Crystal; Symmetry; Theory; Result; measured
LiMn2O4; Imma, orthorhombic; r2SCAN+rVV10; E_form -2.20 eV/atom; LiMn2O4 (Fd-3m): formation enthalpy -1381 kJ/mol (298 K)
Ir2NiSi; Pnma, orthorhombic; DFT (r2SCAN); "maximum on-site magnetic moment 0.52 μB; magnetization 0.00 T; magnitude of the spin polarisation of the Fermi-level density of states 0.0 %; FM stabilisation energy against the most favourable competing order -4.9 meV per magnetic atom"; -
Cs3CuF6; C2/m, monoclinic; DFT (PBE); magnetization M 0.00 Bohr magnetons per atom; -
Np3Ir4Ge4; Immm, orthorhombic; DFT (r2SCAN); E_form -0.69 eV/atom; -